{"compound": "CdHg2Zn2Se5", "space_group": "R3m", "method": "PET-OMAD-S (machine-learned potential)", "remark": "without LO-TO splitting", "highest Γ-point phonon frequency [cm^-1]": 221}
{"compound": "Au4Ag4SeS3", "space_group": "Cm, no. 8", "method": "HSE", "mean separation ⟨d⟩ between sulfur and its 4 closest neighbors [Å]": 2.419, "mean separation ⟨d⟩ between selenium and its 4 closest neighbors [Å]": 2.516}
{"compound": "boron phosphide", "space_group": "R-3m, no. 166", "method": "B1WC", "calculated minimum direct band gap [eV]": 3.393, "expt.": "BP (F-43m): smallest direct gap = 4.25 eV (film, photo- and electroreflectance)"}
{"compound": "ZrKCs2OH5", "space_group": "I4mm, no. 107", "system": "uniaxially strained by +1% along [100]", "method": "GGA-PBEsol", "volume per atom [Å^3/atom]": 20}
{"compound": "NbHfF6", "space_group": "Fm-3m, no. 225", "method": "r²SCAN", "remark": "doubtful: a missing or small moment may come from starting with too little spin, or none; without LO-TO splitting", "highest Γ-point phonon frequency [cm^-1]": 540}
{"compound": "Pt3TiS6Se2", "space_group": "P3m1, no. 156", "method": "HSE06+D3(BJ)", "formation enthalpy [eV/atom]": -0.8}
{"compound": "LaScRhSi2", "space_group": "I-4m2", "method": "DFT-LDA", "density of states within about 0.2 eV of the Fermi energy [states/eV per atom]": 0.500}
{"compound": "AuGeP2", "space_group": "I-42d, no. 122", "method": "GGA-PBEsol", "resistivity ρ at 300 K [μΩ·cm]": 49}